Simulation summary

1. ScAuO2 in P63/mmc, -0.5% biaxial strain in the (0001) plane: LAK hole mass (harmonic mean over directions) 0.613 m_e
2. wurtzite ZnSe: PET-OMAD-S (machine-learned potential) bulk modulus 64 GPa [measured: ZnSe (zincblende, F-43m): bulk modulus 62 GPa (ultrasonic)]
3. orthorhombic Ti5Mo3 in Cmmm, orthorhombic: DFT-r2SCAN resistivity at 300 K 44 μΩ cm
4. tetragonal LaPdP in I4_1md, tetragonal: DFT-PBEsol density of states within about 0.2 eV of the Fermi level 0.452 states/eV per atom, shear modulus (Hill average) 44.23 GPa, Young's modulus (Hill average) 117.7 GPa, elastic constant C11 174.9 GPa, elastic constant C12 78.85 GPa, elastic constant C13 84.62 GPa
5. tetragonal FeCo2PdN in P4/mmm, tetragonal, +1.12% shear, axes [110] and [001]: optB86b-vdW net moment 1.2 μB per atom
6. chalcopyrite BeSnAs2 in I-42d: DFT-r2SCAN (remark: without LO-TO splitting) top optical phonon 517 cm⁻¹
7. ZnAlBiS in R3m: r2SCAN+D3(BJ) density of states within about 0.2 eV of the Fermi level 0.051 states/eV per atom
8. zinc-blende BP, uniaxial [001] strain of -2.4%: optB88-vdW (remark: without LO-TO splitting) top optical phonon 819 cm⁻¹ [measured: unstrained BP (zinc blende, F-43m): highest zone-centre phonon 794 cm⁻¹ (300 K, Raman scattering)]
9. SnZrSi2O7 in C2: DFT-PBEsol (remark: doubtful) hole mass (harmonic mean over directions) 2.046 m_e
10. tetragonal Nb5VIn2 in I4/mmm, tetragonal: DFT-PBEsol (remark: without LO-TO splitting) top optical phonon 249 cm⁻¹
11. rhombohedral Ti3Mo2 in R-3m, rhombohedral, under biaxial strain of +1% in the (0001) plane: HISS density of states within about 0.2 eV of the Fermi level 0.595 states/eV per atom, energy relative to the unstrained cell 4.033 meV/atom, mean in-plane stress, positive in tension 3.684 GPa
12. monoclinic TiCr5 in C2/m, monoclinic, under biaxial strain of -2.4% in the (010) plane: DFT-PBEsol density of states within about 0.2 eV of the Fermi level 0.647 states/eV per atom, energy relative to the unstrained cell 15.39 meV/atom, mean in-plane stress, positive in tension -8.942 GPa
13. tetragonal TaRhRu2 in I-4m2, tetragonal: DFT-r2SCAN (remark: doubtful) electron-phonon coupling constant λ 0.642
14. IrNi in Pmmn, on the lattice of IrRh: AM05 density of states within about 0.2 eV of the Fermi level 1.510 states/eV per atom, mean Fermi velocity 2.422 10⁵ m/s
15. triclinic CuGeF6 in P-1, triclinic, under biaxial strain of -0.5% in the (001) plane: sX-LDA net moment 0.1 μB per atom
16. AgCdScSe3 in Cm: DFT-r2SCAN (remark: doubtful) hole mass (harmonic mean over directions) 0.662 m_e
17. monoclinic SnGe2SiO8 in C2/m, monoclinic: DFT-PBEsol lowest optical phonon at the zone centre (negative if imaginary) 154.0 cm⁻¹, mean electronic relative permittivity 4.285, mean lattice thermal conductivity at 300 K 16.70 W/(m K), mean lattice thermal conductivity at 300 K with a single isotope of each element 17.17 W/(m K), long-wavelength refractive index (mean over directions) 2.070
18. trigonal TiSn3S3Se5 in P3m1, trigonal: r2SCAN+rVV10 lowest optical phonon at the zone centre (negative if imaginary) 15.55 cm⁻¹
19. monoclinic ZrSe3 in P2_1/m, monoclinic: r2SCAN+rVV10 (remark: doubtful: it includes the strain energy of another functional's geometry) energy of formation -1.2 eV per atom
20. BeZn3S2Se2 in R3m: vdW-DF-cx volume 20 Å³ per atom
21. rhombohedral Ca4N2HI in R-3m, rhombohedral: DFT-PBEsol volume 19 Å³ per atom
22. orthorhombic GaAl3As3Sb in Amm2, orthorhombic: LAK hole mass (harmonic mean over directions) 0.234 m_e
23. monoclinic GaCl2I in C2/m, monoclinic, P = 6 GPa: optPBE-vdW calculated smallest direct gap 2.674 eV
24. cubic AlNbO4 in F-43m, cubic: evGW@r2SCAN calculated smallest direct gap 8.242 eV
25. NaCl-type SrO, P = 16 GPa: PET-OMat-S (machine-learned potential) volume 15 Å³ per atom [measured: SrO (Fm-3m) at ambient pressure: volume 14.99 Å³/atom (diffraction)]
26. NaCl-type SnSe, uniaxial [111] strain of -3%: DFT-r2SCAN volume 27 Å³ per atom [measured: unstrained SnSe (Fm-3m): volume 27.27 Å³/atom (diffraction)]
27. orthorhombic Cu2CdSnS2Te2 in Fmm2, orthorhombic: HSE12s calculated smallest direct gap 0.625 eV
28. tetragonal CaSnAs2 in I-42d, tetragonal: r2SCAN+D3(BJ)-ATM (remark: doubtful) static permittivity 16
29. orthorhombic Pd3PtS4 in Fmmm, orthorhombic: DFT-PBEsol energy of formation -0.4 eV per atom
30. Heusler ZrAu2In: DFT-PBEsol (remark: doubtful) mean Fermi velocity 7.026 10⁵ m/s
31. alpha-Sn, +2.25% shear, axes [110] and [001]: WC calculated band gap 0.0 eV [measured: unstrained Sn (α, Fd-3m): band gap 0.0 eV (0 K)]
32. stannite CuZn2InS4, uniaxial [110] strain of +1.6%: DFT-HSE06 mean transverse strain -0.483 %